Computed values

Q: What does DD-r2SCANH give for beta-InSe (P63/mmc)?
A: The computed largest energy gap near the Fermi level is 1.597 eV and the computed ε(lowest unoccupied) − ε(highest occupied) is 1.597 eV.
In experiments on it, the band gap is 1.34 eV (as the energy of the lowest free exciton, at 17 K, by optical absorption, on a single crystal).

Task: estimate the HSE06 hybrid DFT result for C substituting for B (next to 2 As and 2 Sb) in B5P2As2Sb (Imm2) (1 in 25) (remark: doubtful: it includes the strain energy of another functional's geometry).
Answer: substitutional energy 2.78 eV

Q: What does HSE06 hybrid DFT give for Y5Ge3 (yttrium germanide) (P6_3/mcm)?
A: The density of states N(E) averaged over approximately E_F ± 0.4 eV is 0.416 states/eV per atom.

Q: What does MACE-MPA-0 (machine-learned potential) give for the Ni-Cu-Al compound NiCuAl3 (P3m1)?
A: The formation enthalpy is -0.42 eV atom⁻¹.

Task: estimate the r2SCAN meta-GGA result for zinc-blende SiGe (F-43m).
Answer: a 5.544 Å, theoretical density 3.926 g/cm³, mean distance to the closest neighbouring atom 2.401 Å and mean bond length at the Si site for 4-fold coordination 2.401 Å

Q: What does HSEsol give for the (110) face of Fe-Pt-Ni compound Fe3PtNi2 (P4/mmm) (7.3 Å film)?
A: The total magnetic moment per atom is 1.98 μB/atom.

Q: What does DFT (PBEsol) give for Co substituting for Ir in LiSr3IrO6 (R-3c) (1 in 4)?
A: The substitutional energy is -0.11 eV.

Task: estimate the HSE06 hybrid DFT result for the (100) face of Ni5Ga2Si (nickel gallium silicide) (I4/mmm) (7.3 Å film) (remark: doubtful).
Answer: workfunction 4.80 eV

Task: estimate the vdW-DF-cx result for Al at the Sc position (AlSc) (6-fold site) in Sc7Cl12 (scandium chloride) (R-3) (1 in 14).
Answer: density of states N(E) averaged over approximately E_F ± 0.4 eV 0.677 states/eV per atom

Q: What does r2SCAN+SOC give for W2Rh9Zn (P4/mmm)?
A: The formation enthalpy is -0.25 eV atom⁻¹.

Q: What does HSE06 hybrid DFT give for the (010) face of TlInF3 (thallium indium fluoride) (C2/m) (8.7 Å film)?
A: The computed electronic band gap is 3.16 eV.

Task: estimate the SOGGA result for a film with its surfaces parallel to the (010) planes of Tl2Se5 (thallium selenide) (about 12 Å thick, with Te for the outermost Se).
Answer: E_vac − E_VBM 4.41 eV